First-principles data

Task: estimate the vdW-DF3-opt1 result for platinum (Pt) in I4/mmm, No. 139.
Answer: volume 15.4 Å³/atom
When Pt (Fm-3m) is measured, the volume is 15.09 Å³/atom (diffraction).